DFT results

compound	symmetry	case	functional	mean atomic volume [Å3/atom]	lab value
K₂Ba₂AsP	P4̄m2, #115	-	r2SCAN	38.4	-
FePtCoNi5	P4/mmm	-	SevenNet-0 (machine-learned potential)	11.6	-
AlHf₄N₄	I4/m, #87	-	HSE06	12.2	-
AsSeBr	P2₁/m, #11	-	MACE-MPA-0+D3(BJ) (machine-learned potential)	27.4	-
silver	-	-	SCC-DFTB (tight binding)	19.3	volume 16.87 Å³/atom (diffraction)
CdIn₂SiAs₄	I4̄2m, #121	-	HSE06	26.2	-
K2HOCl	P21/m	+2% uniaxial strain along [001]	r2SCAN	21.1	-
germanium tetrafluoride	I4̄3m, #217	under an applied pressure of 1 GPa	PBEsol+D3(BJ)	14.1	GeF4 (I-43m) at ambient pressure: volume 16.50 Å³/atom (diffraction)
BaPdIn₂	Cmcm, #63	-	optPBE-vdW	29.1	-
BeIn₂SnAs₂P₂	C2, #5	under an applied pressure of 1 GPa	PET-OMat-S (machine-learned potential)	24.1	-
2H-niobium diselenide	P6₃/mmc, #194	+4.5% (0001) biaxial strain	rVV10	24.6	unstrained NbSe2 (P63/mmc): volume 21.44 Å³/atom (diffraction)
Cd₆SeS₃Te₂	C2, #5	-	PBEsol	28.2	-
Sc₂CAs	P6₃/mmc, #194	-	PBEsol	15.8	-
TiNbAu	P4/nmm, #129	under an applied pressure of 16 GPa	r2SCAN+SOC	15.8	-
Li₃SbSe₄	I4̄2m, #121	-	r2SCAN	25.3	-
rock-salt ScS	Fm-3m	-	HSEsol	17.0	volume 17.23 Å³/atom (diffraction)